Calculations on Cd2PtPuO6 (#12) with r2SCAN+U yield a volume of 14.4 Å3/atom.
Calculations on Y3Pt4Zn2 (#12) with r2SCAN yield a volume of 19.9 Å3/atom.
With r2SCAN, we obtain for SrRu2IrGa4 (#166) a volume of 17.8 Å3/atom.
With r2SCAN+rVV10, we obtain for Si2H6Se (#96) a volume of 14.1 Å3/atom. Experimentally, Si2H6Se (P43212) has a volume of 14.95 Å³/atom (diffraction).
Calculations on LiSnO(AsO4) (#15) with r2SCAN yield a volume of 12.7 Å3/atom.
Calculations on Mg4RhAg (P4/mmm) with r2SCAN yield a volume of 18.0 Å3/atom.
Calculations on LaNi4CuGa2 (#166) with r2SCAN yield a volume of 14.7 Å3/atom.
With r2SCAN, we obtain for Hf6VZn5 (#65) a volume of 17.9 Å3/atom.
With r2SCAN, we obtain for Bi3Mg2Nb3O14 (#166) a volume of 12.8 Å3/atom.
With r2SCAN, we obtain for RuPdAs6 (#12) a volume of 19.6 Å3/atom.
With r2SCAN, we obtain for ScZr3Co2 (#26) a volume of 19.1 Å3/atom.
Calculations on Mg2Cu6P5 (#139) with r2SCAN yield a volume of 14.3 Å3/atom.
With r2SCAN, we obtain for Mg2Zn2In3 (#65) a volume of 21.2 Å3/atom.
Calculations on Mn2Al3Si2 (#8) with r2SCAN yield a volume of 13.2 Å3/atom.
Calculations on Fe2Ni5Ga (Fmmm) with r2SCAN yield a volume of 11.2 Å3/atom.
With r2SCAN, we obtain for Ti5Zn2Ga (#139) a volume of 15.9 Å3/atom.
Calculations on SrCa(CO3)2 (#15) with r2SCAN yield a volume of 12.5 Å3/atom. In experiments on SrCa(CO3)2 (Pmc21), the volume is 12.24 Å³/atom (diffraction).
Calculations on Ni2PdPt (#47) with r2SCAN yield a volume of 13.0 Å3/atom.
With r2SCAN, we obtain for La6MgCu2 (#71) a volume of 31.3 Å3/atom.
Calculations on FrCr3Se3 (#176) with r2SCAN yield a volume of 26.9 Å3/atom.
With r2SCAN, we obtain for CaCu5-type GdFe5 (#191) a volume of 15.1 Å3/atom. As measured, GdFe5 (P6/mmm) has a volume of 14.36 Å³/atom (diffraction).
With r2SCAN, we obtain for Sc5ZnGa3 (#193) a volume of 19.7 Å3/atom.
With r2SCAN, we obtain for YPd4Ge2 (#136) a volume of 17.0 Å3/atom.
With r2SCAN, we obtain for CaNi4Ga (Cmmm) a volume of 13.9 Å3/atom.